1. CeFeGe2 (space group Cmcm): HSE12s (remark: doubtful: it relaxed to a cell whose proportions differ from the given one's by over 8%) density of states within about 0.2 eV of the Fermi level 0.411 states/eV per atom
2. Cd₃Zn₃SSe₅ (space group P3m1): GGA-PBEsol (remark: doubtful) mean electronic relative permittivity 7.976, long-wavelength refractive index (mean over directions) 2.824
3. Sn₂PtSe₆ (space group C2/m), biaxially strained by +2% in the (001) plane: r2SCAN+rVV10 volume 25.3 Å³ per atom
4. TiCrP (space group P-62m), +1.6% biaxial strain in the (0001) plane: HSE density of states within about 0.2 eV of the Fermi level 0.300 states/eV per atom, energy relative to the unstrained cell 9.347 meV/atom, mean in-plane stress, positive in tension 7.253 GPa
5. Sr₃Ru₂Se₇ (space group I4/mmm): DFT-LDA density of states within about 0.4 eV of the Fermi level 0.736 states/eV per atom
6. Pd5SnGe (space group P4/mmm): SCAN density of states within about 0.2 eV of the Fermi level 0.163 states/eV per atom
7. W₃Sn (space group Pm-3n): r²SCAN density 16.61 g/cm³, mean distance to the nearest neighbour 2.634 Å, lattice constant a 5.117 Å, mean distance from the W site to its 14 nearest neighbours 2.974 Å
8. cesium hexachlorotantalate (CsTaCl₆) (space group F-43m): r²SCAN (remark: doubtful) mean electron effective mass 2.09 electron masses
9. Mg₂Sn₃ZnO₆ (space group Pm): rev-vdW-DF2 formation energy -1.77 eV per atom
10. Hf₄MnFe₃ (space group P4/mmm): r2SCAN+SOC density of states within about 0.2 eV of the Fermi level 0.404 states/eV per atom, largest spin moment on one atom 0.854 μB, largest orbital moment on one atom, in size 0.013 μB
11. ordered Cd₀.₆₂₅Hg₀.₃₇₅S₀.₈₇₅Te₀.₁₂₅ (space group Cm): HSE calculated band gap 1.18 eV
12. Ba₃La₆CoIr₂ (space group P-31m): HSE calculated band gap 0.00 eV
13. Al₆NP₄As (space group P3m1), 4 GPa: MS1 onset of strong absorption (10 per μm) 3.841 eV, reflectance at 589 nm 23.86 %, refractive index at 589 nm 2.907, extinction coefficient at 589 nm 0.074, refractive index at 193 nm 2.050, extinction coefficient at 193 nm 2.725
14. MgGa₂Se₂S₂ (space group C2), in the unit cell of MgAl₂Se₂S₂: GGA-PBEsol mean electron effective mass 0.17 electron masses
15. CaCu2S2 (space group P-3m1): GGA-PBEsol volume 16.7 Å³ per atom
16. ordered Sn₀.₁₂₅Ge₀.₁₂₅Si₀.₇₅ (space group C2), C2 ordering: HSEsol calculated band gap 0.96 eV
17. Y₃Rh₂ZnAu₂ (space group Ama2), +4.5% shear deformation between [100] and [001]: r²SCAN density of states within about 0.4 eV of the Fermi level 0.560 states/eV per atom, energy relative to the unstrained cell 5.598 meV/atom, shear stress 1.919 GPa
18. La3LuTe2SeS (space group Pm): r²SCAN density of states within about 0.2 eV of the Fermi level 0.357 states/eV per atom
19. δ′-niobium nitride (space group P6₃/mmc), 1.5 GPa: MS0 volume 10.7 Å³ per atom [experiment: NbN (P63/mmc) at ambient pressure: volume 10.55 Å³/atom (diffraction)]
20. NiCoPd3Al (space group P-6m2): DFT-LDA (remark: doubtful: it includes the strain energy of another functional's geometry) formation energy -0.21 eV per atom
21. silicon carbide (SiC) (space group P3m1): GFN1-xTB (tight binding) shear modulus (Hill average) 127.2 GPa, Young's modulus (Hill average) 315.2 GPa, elastic constant C11 386.4 GPa, elastic constant C12 119.4 GPa, elastic constant C13 87.88 GPa, elastic constant C33 445.9 GPa [experiment: SiC (phase not stated): shear modulus 179 GPa (ceramic, 293 K, sintered), Young's modulus 430 GPa (bulk value)]
22. SrMg₂Bi₂O₈ (space group R-3): GGA-PBEsol formation energy -1.66 eV per atom
23. Pt₂NiAl₃ (space group R3m): HSE calculated band gap 0.00 eV
24. Pb₅SnS₆ (space group P2/m): PET-MAD-S 1.6 (machine-learned potential) volume 26.5 Å³ per atom
25. Al₆Se₅S (space group P3m1): HSE06+D3 mean electron effective mass 0.50 electron masses
26. wurtzite MgSe (space group P63mc): rev-vdW-DF2 calculated smallest direct gap 2.592 eV [experiment: MgSe (zinc blende, F-43m): band gap 4.05 eV (300 K)]
27. Sc₃PtCu₂Al₃ (space group P-62m): TPSS density of states within about 0.2 eV of the Fermi level 0.585 states/eV per atom
28. Al₄N₃Sb (space group P-4m2): BEEF-vdW density of states within about 0.2 eV of the Fermi level 0.300 states/eV per atom
29. SnPtS4 (space group P3m1), -2% biaxial strain in the (0001) plane: r2SCAN+rVV10 volume 20.8 Å³ per atom
30. ReW3O12 (space group Im-3m): GGA-PBEsol bulk modulus 251 GPa
31. C₄Cl₃CoO₄Ge (space group R3): CHGNet 0.3.0+D3(BJ) (machine-learned potential) volume 18.5 Å³ per atom
32. Ga4Al3As7 (space group C2), C2 order with 62% unlike pairs: GGA-PBEsol mean electron effective mass 0.06 electron masses